Calculated properties

MACE-MPA-0 (machine-learned potential) gives Nb2W3C2N3 (P-6m2, #187) a bulk modulus of 325 GPa.

LDA gives WVMo2S8 (P-6m2, #187) a net magnetic moment μ of 0.00 Bohr magnetons per atom.

PBEsol predicts that Pb2AlTaO6 (P4/mmm, #123) (under +1.5% shear between [001] and [110]) has a calculated lowest direct band-gap energy E_dir of 1.411 eV.

PBE gives AuGaTe2 (Cmmm, #65) (P4/mmm ordered phase, 67% dissimilar pairs) an atomic volume of 24.9 Å^3/atom.

rev-vdW-DF2 gives ordered Sn0.5Ge0.5Se (Pmn21, #31) a longest Se bond length in the first coordination shell of 2.807 Å.

MEAM (force field) gives Fe7Co (Im-3m, #229) (-3% strain along the [110] axis, no transverse cell relaxation) an E_strained − E_unstrained of 11.70 meV atom⁻¹ and a σ_uniaxial (tensile > 0) of -11.09 GPa.

MACE-MPA-0 (machine-learned potential) predicts that In2GaAlO6 (R3, #146) ((0001)-plane biaxial strain: -1.6%) has an atomic volume of 11.0 Å^3/atom.

r²SCAN gives monoclinic HfO2 (P21/c) (-2.25% biaxial strain in the (001) plane) a lattice parameter a of 4.978 Å, a b lattice parameter of 5.043 Å, a cell parameter along the c axis of 5.380 Å, a mass density of 10.47 g/cm³, a mean nearest-neighbour (NN) spacing of 2.032 Å and a d_min(O–first shell) of 1.997 Å. Experimentally, HfO2 (P21/c) has a = 5.116, b = 5.172, c = 5.295 Å (on the paper's own axes). Experimentally, unstrained HfO2 (monoclinic, baddeleyite type, P21/c) has a density of 10.108 g/cm³ (298 K, X-ray density).

PBEsol predicts that TiCrC2 (R-3m, #166) ((0001)-plane biaxial strain: -0.8%) has a calculated E_g of 0.00 eV.

PBE predicts that FeCoPdNi (Pmm2, #25) (lattice parameters set to FePtPdNi values) has an average DOS within approximately ±0.4 eV of the Fermi level of 0.934 states/eV per atom, a spin polarization near the Fermi level of -63.61 % and a highest spin moment of any atom of 3.210 μB.

PBEsol gives natrite (Na2CO3) ((001)-plane biaxial strain: +3%, cell clamped out of plane) an electron effective mass of 0.61 m₀.

PBE predicts that Ag4In2SnSb (Pmm2, #25) (P = 6 GPa) has an atomic volume of 20.8 Å^3/atom.

PBEsol predicts that MgTe (P63mc, #186) has an electron effective mass of 0.17 m₀.

PET-OMAD-S (machine-learned potential) gives WTiCSi (R3m, #160) an elastic stiffness c11 of 265.2 GPa, an elastic stiffness c12 of 134.1 GPa, an elastic stiffness c13 of 153.0 GPa, an elastic stiffness c33 of 338.3 GPa and an elastic stiffness c44 of 0.76 GPa.

LDA gives Nb4C2PS (P-6m2) (+1.2% biaxial strain in the (0001) plane) an average DOS within approximately ±0.2 eV of the Fermi level of 0.411 states/eV per atom.

PBEsol predicts that Hf3Bi2S3 (P-62m, #189) has an atomic volume of 23.3 Å^3/atom.

PBE predicts that TiNb (Pm-3m) has an electronic density of states at the Fermi level N(E_F) of 2.086 states/eV per atom, a Hill-averaged shear modulus G_H of 8.33 GPa, a polycrystalline Young's modulus (Hill) of 24.49 GPa, a structural energy difference relative to the Pmmn form of -18.02 meV atom⁻¹, a ν (Hill average) of 0.470 and a polycrystalline longitudinal sound velocity of 4.683 km s⁻¹. In experiments on Ti0.5Nb0.5 (alloy, Im-3m), the Young's modulus is 85 GPa (polycrystal, annealed 800 °C and water quenched).

LDA gives PtCo3Si4 (R3, #146) an atomic volume of 11.3 Å^3/atom.

PBEsol predicts that FePtPdNi (Pmmm) (-1.2% biaxial strain in the (100) plane) has an average DOS within approximately ±0.2 eV of the Fermi level of 0.893 states/eV per atom, a spin polarization near the Fermi level of -54.62 %, a highest spin moment of any atom of 3.106 μB, an E_strained − E_unstrained of 3.256 meV atom⁻¹ and a mean in-plane normal stress in the tension-positive convention of -3.271 GPa.

PBE gives SrBeTiPb2 (P4/nmm) (-0.75% biaxial strain in the (001) plane) a spin polarization near the Fermi level of -10.86 % and an E_strained − E_unstrained of -0.058 meV atom⁻¹.

PET-OMAD-S (machine-learned potential) gives YSc2N3 (Immm, #71) an atomic volume of 12.2 Å^3/atom.

r²SCAN gives YAlO3 (R32, #155) an elastic stiffness c33 of 240.0 GPa, an elastic stiffness c44 of 77.88 GPa, a ν (Hill average) of 0.311, a polycrystalline longitudinal sound velocity of 7.861 km s⁻¹, a v_t (polycrystal) of 4.118 km s⁻¹ and a Debye temperature derived from elastic moduli of 609.9 K. In the lab, YAlO3 (Pnma) shows a longitudinal speed of sound of 8.127 km/s (isotropic value from measured K). In the lab, YAlO3 (perovskite structure, Pnma) shows a transverse speed of sound of 4.57 km/s (polycrystal).

EAM (force field) gives FePdCo2 (I4/mmm) (+1.2% biaxial strain in the (001) plane) an atomic volume of 12.4 Å^3/atom.

PBE gives Dy2FeGa2 (C2/m, #12) an enthalpy of formation of -0.44 eV/atom.